Q: What does r2SCAN give for pseudowollastonite-type YSiO₂N (C2/c)?
A: The mass per unit volume is 4.17 g/cc, the E_hull (compound itself excluded from the hull) is -1 meV atom⁻¹ and the cohesive energy is 6.73 eV atom⁻¹.

Q: What does r2SCAN give for a (2 1 1)-oriented MgCu2-type ZrW₂ surface?
A: The E_surf is 3.3 J/m².

Task: estimate the r2SCAN result for tetragonal Fe₅Ga₂Si (I4/mmm).
Answer: enthalpy of formation -0.1 eV atom⁻¹

Task: estimate the r2SCAN+rVV10 result for LiAlSnS4 (I-4).
Answer: bulk modulus B_0 32 GPa

Task: estimate the optB86b-vdW result for orthorhombic GaOF (Pnma).
Answer: computed E_g 2.8 eV

Task: estimate the r2SCAN result for tetragonal Mn₆FeZnN₂ (P4/mmm).
Answer: enthalpy of formation -0.3 eV atom⁻¹

Task: estimate the r2SCAN result for a (1 0 1)-oriented orthorhombic Ba₂Rh₃Sn₅ surface (Ibam).
Answer: workfunction 3.4 eV

Q: What does r2SCAN give for monoclinic Sr₃Al₂P₄ (C2/c)?
A: The shear modulus μ is 33 GPa and the Young modulus is 83 GPa.

Task: estimate the r2SCAN result for tetragonal AlIr₂O₆ (P4₂/mnm).
Answer: enthalpy of formation -1.6 eV atom⁻¹

Q: What does r2SCAN give for trigonal VCrGeC (P3̄m1)?
A: The shear modulus μ is 102 GPa and the Young modulus is 255 GPa.

Q: What does r2SCAN give for orthorhombic YHf₃N₄ (Cmmm)?
A: The shear modulus μ is 170 GPa and the Young modulus is 417 GPa.

Q: What does r2SCAN give for the (001) surface of Co4Ni3 (I4/mmm)?
A: The E_surf is 2.5 J/m².

Task: estimate the r2SCAN result for stishovite (SiO2) (P42/mnm).
Answer: bulk modulus B_0 310 GPa
In experiments on SiO2 (P42/mnm), the bulk modulus is 308 GPa (Brillouin scattering).

Task: estimate the r2SCAN+U result for hexagonal CsMgI₃ (P6₃/mmc).
Answer: computed minimum direct energy gap 3.85 eV
Experiment gives CsMgI3 (P63/mmc) a band gap of 4.8 eV (CsNiCl3 type, approximate value).

Task: estimate the HSE06 result for cubic Mg₂Ge.
Answer: net spin moment 0.0 μB/atom

Task: estimate the r2SCAN+rVV10 result for trigonal Ge₃TeSe₂ (P3m1).
Answer: net spin moment 0.0 μB/atom

Q: What does r2SCAN give for hexagonal KZnAs (P6₃/mmc)?
A: The mass per unit volume is 3.79 g/cc, the E_hull (compound itself excluded from the hull) is -104 meV atom⁻¹ and the cohesive energy is 2.33 eV atom⁻¹.

Task: estimate the HSE06 result for cation-ordered orthorhombic ZnTiN₂.
Answer: computed E_g 3.5 eV

Task: estimate the r2SCAN result for the (021) surface of Ni2GeP (Pbcm) (no spin).
Answer: E_surf 1.3 J/m²

Task: estimate the r2SCAN+rVV10 result for α-SrCN₂ (Pnma).
Answer: V/N 16 Å^3/atom
When SrCN2 (R-3m) is measured, the volume is 17.12 Å³/atom (293 K, diffraction).

Task: estimate the HSE06 result for monoclinic Mg₈V₅O₁₆ (C2/m).
Answer: computed E_g 1.9 eV

Task: estimate the r2SCAN+rVV10 result for Sr2Cu(HSeO3)2(SeO3)2 (P-1).
Answer: maximum local magnetic moment 0.66 Bohr magnetons, J_s 0.00 T and energy gain of the FM state over the most stable alternative spin configuration -19 meV per magnetic atom

Task: estimate the r2SCAN result for La5Cu6 (Cmmm).
Answer: bulk modulus B_0 50 GPa

Task: estimate the r2SCAN result for a (1 0 1)-oriented orthorhombic HgAsP surface (I2₁2₁2₁).
Answer: E_surf 0.6 J/m²

Q: What does r2SCAN+U give for orthorhombic Y₂CuO₄ (Cmce)?
A: The maximum local magnetic moment is 0.57 Bohr magnetons, the J_s is 0.00 T and the energy gain of the FM state over the most stable alternative spin configuration is -157 meV per magnetic atom.

Q: What does r2SCAN give for a (0 1 1)-oriented orthorhombic La₂Os surface (Pnma)?
A: The E_surf is 0.8 J/m².

Q: What does r2SCAN give for a (1 1 2)-oriented tetragonal CaLa₂Se₄ surface (I4̄2d)?
A: The E_surf is 0.6 J/m².

Q: What does r2SCAN give for monoclinic Mg₇Al₂₂O₄₀ (Cm)?
A: The V/N is 9 Å^3/atom.

Task: estimate the r2SCAN result for a (0 1 2)-oriented triclinic SrSi₇P₁₀ surface (P1) (remark: perhaps lowered by a distortion).
Answer: E_surf 0.9 J/m²

Task: estimate the r2SCAN+rVV10 result for SiAsS (P-1).
Answer: V/N 23 Å^3/atom

Task: estimate the r2SCAN result for tetragonal LaAl₄ (I4/mmm).
Answer: V/N 21 Å^3/atom

Task: estimate the r2SCAN result for tetragonal LaNiAs₂ (I4̄m2).
Answer: V/N 21 Å^3/atom